{"formula": "Li2CaSiO4", "sg": "I-42m", "xc": "PBEsol", "density [g/cm³]": 2.98}
{"formula": "NaHF2", "sg": "P63/mmc", "xc": "rev-vdW-DF2", "volume [Å³/atom]": 14.3, "lab value": "NaHF2 (R-3m): volume 11.98 Å³/atom (diffraction)"}
{"formula": "La2PdSe4", "sg": "No. 123", "xc": "r²SCAN+rVV10", "formation energy [eV/atom]": -1.73}
{"formula": "ScTcSn4", "sg": "No. 140", "xc": "r2SCAN", "bulk modulus [GPa]": 95}